Computed values

ε-bismuth sesquioxide
functional: HSE06
calculated least direct gap: 3.27 eV
measured: Bi2O3 (β, tetragonal, P-421c): band gap 2.58 eV

Ba6HfO8 (Fm-3m)
functional: HSE06
calculated least direct gap: 3.81 eV

Pb2YSbO6 (#225)
functional: HSE06
calculated least direct gap: 3.61 eV

SnP2S6 (#146)
functional: HSE06
calculated least direct gap: 2.28 eV

Cd4ZnSe5 (R3m)
functional: HSE06
calculated least direct gap: 1.57 eV
calculated band gap with spin-orbit coupling: 1.43 eV

Ba2ZnAs2 (Ibam)
functional: HSE06
calculated least direct gap: 1.33 eV
calculated band gap with spin-orbit coupling: 1.11 eV

CsVTeO6 (#74)
functional: HSE06
calculated least direct gap: 2.89 eV

zinc titanium nitride (ZnTiN2) (#33)
functional: HSE06+D3
calculated least direct gap: 4.05 eV
density: 5.04 g/cm³
energy above competing phases: 26 meV/atom

Rb2InGe4As7 (#11)
functional: HSE06
calculated least direct gap: 0.87 eV

Sc3InS6 (R3)
functional: HSE06
calculated least direct gap: 2.85 eV
calculated band gap with spin-orbit coupling: 2.39 eV
density: 3.43 g/cm³
energy above competing phases: 49 meV/atom

ScIn3S6 (#146)
functional: HSE06
calculated least direct gap: 2.49 eV
calculated band gap with spin-orbit coupling: 2.34 eV
density: 4.41 g/cm³
energy above competing phases: 47 meV/atom

SrW2O6 (C2/m)
functional: HSE06
calculated least direct gap: 2.62 eV
calculated band gap with spin-orbit coupling: 2.55 eV
density: 7.27 g/cm³
energy above competing phases: 50 meV/atom

Sb2Te2S (R-3m)
functional: HSE06
calculated least direct gap: 0.50 eV
calculated band gap with spin-orbit coupling: 0.20 eV

CuGa2AsTe2 (I-4m2)
functional: HSE06
calculated least direct gap: 0.86 eV
density: 5.68 g/cm³
energy above competing phases: 18 meV/atom

Bi2Si3O9 (#176)
functional: r2SCANh
calculated least direct gap: 5.15 eV
calculated band gap with spin-orbit coupling: 4.84 eV
density: 5.59 g/cm³
energy above competing phases: 2 meV/atom

CaMn2P2 (#164)
functional: HSE06
calculated least direct gap: 1.54 eV

BaCaZr2O6 (I4mm)
functional: HSE06
calculated least direct gap: 4.89 eV

Ba4Bi2O (#107)
functional: HSE06
calculated least direct gap: 1.10 eV
calculated band gap with spin-orbit coupling: 0.52 eV
density: 6.19 g/cm³
energy above competing phases: -66 meV/atom

BaCdS2 (#62)
functional: HSE06
calculated least direct gap: 2.78 eV

tungstia (WO3) (#129)
functional: HSE06
calculated least direct gap: 1.76 eV
density: 6.94 g/cm³
energy above competing phases: 8 meV/atom
measured: WO3 (P21/c): smallest direct gap 3.5 eV (direct optical gap, photoelectrochemical); WO3 (monoclinic, P21/c): density 7.2 g/cm³

cadmium orthosilicate (Cd2SiO4) (#148)
functional: HSE06
calculated least direct gap: 3.40 eV

YSnF7 (#4)
functional: r2SCAN0
calculated least direct gap: 9.05 eV
density: 4.26 g/cm³
energy above competing phases: 7 meV/atom

chalcopyrite silver selenogallate
functional: HSE06
calculated least direct gap: 1.39 eV
density: 5.54 g/cm³
energy above competing phases: -64 meV/atom
measured: band gap 1.7 eV (optical absorption edge), density 5.7 g/cm³ (chalcopyrite, 298 K)

AgHg2InSe4 (#8)
functional: HSE06
calculated least direct gap: 0.23 eV
calculated band gap with spin-orbit coupling: 0.20 eV